zinc-blende boron antimonide(110) surface, t_film = 3.7 Å by r2SCAN+D3(BJ) => IP 4.97 eV
hexagonal ReB2 in P63/mmc, (10-10) surface, 5.0 Å film by r2SCAN+D3(BJ)-ATM => calculated VBM–CBM gap 0.00 eV
orthorhombic HfTa2C3(001) surface in Immm, t_film = 9.6 Å by PBE => density of states within about 0.2 eV of the Fermi energy 0.362 states/eV per atom
lonsdaleite (carbon), (0001) slab, film thickness: 6.2 Å, termination: H by r2SCAN+D3(BJ) => E_vac − E_CBM 0.57 eV
rhombohedral AlGaZnO4 in R3m by LDA => volume per atom 10.1 Å³ per atom
tetragonal Lu2Pd2Pb in P4/mbm, neutral palladium monovacancy, 30 atoms/cell by r2SCAN => density of states within about 0.4 eV of the Fermi energy 0.491 states/eV per atom
monoclinic Ga5N2P2As in Cm, silicon dopant on a nitrogen site (site 1 of 2), sublattice concentration 1/6 by LDA => density of states within about 0.4 eV of the Fermi energy 0.110 states/eV per atom
β-Si3N4 in P63/m, (0001) surface, 7.3 Å film by r2SCAN => E_vac − E_CBM 3.71 eV [experiment: Si3N4 (amorphous): electron affinity 2.1 eV]
MoSi2-type Hf2Cu by PBE => volume per atom 18.8 Å³ per atom [experiment: volume 18.64 Å³/atom (diffraction)]
cubic ordered Cd0.75Hg0.25Te in P-43m by HSE06 (remark: doubtful: it includes the strain energy of another functional's geometry) => excess enthalpy over a mechanical mixture of F-43m CdTe and F-43m HgTe 3.309 meV per atom
monoclinic Mg5CdO6(100) surface in C2/m, t_film = 13.9 Å by HSE06@PBE => E_vac − E_CBM 3.06 eV
rhombohedral GaAlO3(11-20) surface in R3c, t_film = 7.3 Å by PBE+D3(BJ) => calculated minimum direct energy gap 2.310 eV [experiment: GaAlO3 (alloy, R-3c): band gap 6.45 eV (film, XPS energy-loss onset)]
monoclinic PbSO3 (lead sulphite) in P2_1/m, (010) slab, t_film = 10.6 Å by RPBE (remark: doubtful: it includes the strain energy of another functional's geometry) => surface formation energy 0.30 J m-2
monoclinic ordered CdSnAs0.5P1.5 in C2, zinc dopant on a cadmium site, sublattice concentration 1/8 by r2SCAN+rVV10 (remark: doubtful: it includes the strain energy of another functional's geometry) => substitution energy E_sub -0.24 eV
orthorhombic ordered Ge0.5Si0.5O2(100) surface in Pmn2_1, t_film = 8.3 Å by revPBE+D3(BJ) => IP 6.79 eV
GeSi3O8 in Cmmm, (010) surface, 9.1 Å film by HSE06@PBE => calculated minimum direct energy gap 4.075 eV
SrZn2As2 in P-3m1, (11-20) surface, 6.4 Å film by optB88-vdW => E_vac − E_CBM 3.29 eV
W2AlN in P63/mmc, (10-10) surface, 12.3 Å film by PBE => density of states within about 0.2 eV of the Fermi energy 0.512 states/eV per atom
TiCrSb2 in P-3m1, (11-20) surface, 6.1 Å film by PBEsol => electron work function 4.34 eV
B2 NiGa in Pm-3m, neutral nickel monovacancy, Ga-rich limit, 32-atom supercell by BLYP (remark: doubtful: it includes the strain energy of another functional's geometry) => formation enthalpy -0.53 eV
trigonal HfSnS3Se in P3m1, arsenic dopant on a sulfur site (site 2 of 3), sublattice concentration 1/12 by vdW-DF-cx (remark: doubtful) => total spin moment ms of the cell 0.074 Bohr magnetons, maximum local spin moment 0.023 Bohr magnetons
MgMnZn2Cl8, ultrathin sheet by PBE => maximum local spin moment 4.361 Bohr magnetons
AuGa in C2 by PBEsol (remark: doubtful: the k-mesh, or the interpolation on it, may be too coarse) => density of states within about 0.4 eV of the Fermi energy 0.262 states/eV per atom
AuCuSn2 in Imm2, (010) surface, 15.7 Å film by PBEsol => average nearest-neighbour interatomic distance 2.631 Å, separation of the film's two opposite outermost atomic planes 15.46 Å, minimum distance between any two atoms 2.458 Å